{"formula": "Te-I", "case": "(0001)-oriented surface, film 11.9 angstroms in thickness", "observed": "Te (P3121): electron affinity 4.44 eV (298 K)", "xc": "LAK", "E_vac − E_CBM [eV]": 4.78}
{"formula": "indium sulfide (InS)", "sg": "C2/m, no. 12", "case": "free-standing 2D crystal, layer count 2", "xc": "r2SCAN+D4", "E_vac − E_CBM [eV]": 3.68}
{"formula": "Na2PS3", "sg": "C2/m, no. 12", "case": "(110)-oriented surface, film 5.6 angstroms in thickness", "xc": "DFT-PBE", "E_vac − E_CBM [eV]": 2.03}
{"formula": "sodium cobalt gallium oxide (Na2CoGaO4)", "sg": "C2/m, no. 12", "case": "(010)-oriented surface, film 7.3 angstroms in thickness", "xc": "DFT-PBEsol", "E_vac − E_CBM [eV]": 3.33}
{"formula": "hafnium zirconium sulfide (Hf2ZrS6)", "sg": "R-3, no. 148", "case": "free-standing 2D crystal, layer count 2", "xc": "optB86b-vdW", "E_vac − E_CBM [eV]": 5.41}
{"formula": "SiO2", "sg": "Pna2_1, no. 33", "case": "(010)-oriented surface, film 10.6 angstroms in thickness", "observed": "SiO2 (amorphous): electron affinity 0.9 eV (300 K, approximate)", "xc": "DFT-PBEsol", "E_vac − E_CBM [eV]": 4.26}
{"formula": "ZnSiN2", "sg": "R3m", "case": "(11-20) surface, 9.2 Å film", "xc": "DFT-PBE", "E_vac − E_CBM [eV]": 4.28}
{"formula": "potassium chloride (KCl)", "case": "(001)-oriented surface, film 9.4 angstroms in thickness", "observed": "KCl (Fm-3m): electron affinity 0.6 eV (published photoelectric threshold minus luminescence-excitation gap)", "xc": "DFT-PBEsol", "E_vac − E_CBM [eV]": 1.21}